According to GW (G0W0 from r²SCAN), As1 Ba1 F1 Zn1 (P4/nmm) (start: r²SCAN) has a calculated bandgap of 1.31 eV.
According to DFT-r2SCAN, Fe10 Ga4 Te3 (P63/m) has a total magnetic moment per atom of 1.51 μ_B/atom.
At the r²SCAN+rVV10 level, Br2 Cl2 Na2 Pd1 (Cmce) shows a formation energy per atom of -1.35 eV/atom.
According to DFT-PBEsol, K1 O4 Y1 Zr1 (P-421m) has a surface energy weighted by Wulff facet area fractions of 0.54 J m-2, a surface area fraction of the dominant form on the equilibrium crystal shape of 63 %, a flatness of the equilibrium crystal shape of 3.38, an elongation of the Wulff shape of 1, an equilibrium crystal shape (ECS) sphericity Ψ of 0.72 and an energy of formation of a 5 nm nanocrystal of -3.058 eV/atom.
According to DFT-PBEsol, the (100) facet of N6 Pt15 Rh4 Ti13 (Pm-3m) has a surface energy σ of 2.20 J m-2.
According to DFT-r2SCAN, Ta2O5 (I41/amd) has a shear modulus of elasticity of 63 GPa and a Young's modulus (Y) of 173 GPa. Measurements on Ta2O5 (phase not stated) find a shear modulus of 58 GPa (effective C44 of textured sputtered film, surface acoustic waves) and a Young's modulus of 117 GPa (solid (dense) thin film).
According to r²SCAN+rVV10, the (001) surface of Ir2AsP3 (P21) (remark: may be polar) has a surface energy σ of 1.72 J m-2.
According to DFT-r2SCAN, Bi1 N2 Pb1 Sb12 Zr20 (P31m) has a calculated bandgap of 0.00 eV.
According to DFT-r2SCAN, Y2CoOs3Si4 (C222) has a total magnetic moment per atom of 0.00 μ_B/atom.
At the DFT-r2SCAN level, Mo2P (dimolybdenum phosphide) (P21/m) shows a formation energy per atom of -0.46 eV/atom.
At the DFT-r2SCAN level, K5 Mo4 O16 Sb1 (P-1) (no spin) shows a formation energy per atom of -2.17 eV/atom.
At the DFT-r2SCAN level, Ag2 Al1 F7 Zn1 (Imma) shows a total magnetic moment per atom of 0.00 μ_B/atom.
According to DFT-r2SCAN, Al1 Ba1 Cu5 (P-3) has a volume of 19.2 A^3/atom.
According to DFT-r2SCAN, WFeAl2Si2 (Pmma) has a formation energy per atom of -0.20 eV/atom.
According to DD-RSH-CAM with spin-orbit coupling, M'-type yttrium tantalate has a calculated bandgap of 6.92 eV. In experiments on YTaO4 (P2/c), the optical gap is 5.1 eV (at an unstated temperature, from absorption and luminescence, on a powder).
At the DFT-r2SCAN level, the (101) facet of B3 Ti1 W1 (Cmcm) shows a workfunction of 4.47 eV.
At the r²SCAN+rVV10 level, chalcopyrite BeSnP2 shows a formation energy per atom of -0.30 eV/atom.
According to DFT-r2SCAN, the (120) facet of Cu1 Ge2 Ti2 Zn1 (Pmn21) has a workfunction of 4.52 eV.
According to DFT-r2SCAN, LiC5 (Cmmm) has a shear modulus of elasticity of 123 GPa and a Young's modulus (Y) of 295 GPa.
At the RPBE level, Ca1 Ga2 Rh3 (P6/mmm) (remark: −0.83 eV on another face) shows an adsorption energy of OH calculated with the RPBE functional of -0.61 eV.
According to DFT-r2SCAN, the (0001) facet of C1 Si3 Ta2 Zr3 (P63/mcm) has a surface energy σ of 2.54 J m-2.
At the DFT-r2SCAN level, Ge4 La5 (Pnma) shows a volume of 29.0 A^3/atom. Measurements on Ge4 La5 (Pnma) find a volume of 28.46 Å³/atom (diffraction).
At the DFT-r2SCAN level, ordered Mg0.8Zn0.2O (C2/m) shows a volume of 9.3 A^3/atom.
According to r²SCAN+U, Ce1 La2 Ni1 O6 (P4/mmm) has a total magnetic moment per atom of 0.00 μ_B/atom.
At the DFT-HSE06 level, ordered Ba0.5Sr4Ca0.5Si2Se4 (P21/m) shows a calculated direct band gap of 1.66 eV and a calculated Eg (with SOC) of 1.61 eV.
According to DFT-r2SCAN, the (10-12) facet of B4 Re3 (P-3m1) has a workfunction of 4.96 eV.
According to DFT-r2SCAN, Ba3Mo2O6N2 (R-3m) has a r2SCAN electronic dielectric constant of 3.93.
At the DFT-r2SCAN level, Hf1 Os2 Si1 (Fm-3m) shows a volume of 14.8 A^3/atom.
According to r²SCAN+U+rVV10, Co2ReO4(OH)3 (P-3) has a shear modulus of elasticity of 15 GPa and a Young's modulus (Y) of 38 GPa.
At the DFT-HSE06 level, B5 C2 N5 (P2/c) shows a calculated direct band gap of 2.35 eV.
According to DFT-r2SCAN, the (11-3) surface of Ni3GaB2 (C2/m) (slab: large) has a r2SCAN-calculated adsorption energy E_ads for CH3 of 0.11 eV.
At the DFT-r2SCAN level, the (010) facet of Fe7 Mn2 Si3 (P21/m) shows a surface energy σ of 1.94 J m-2.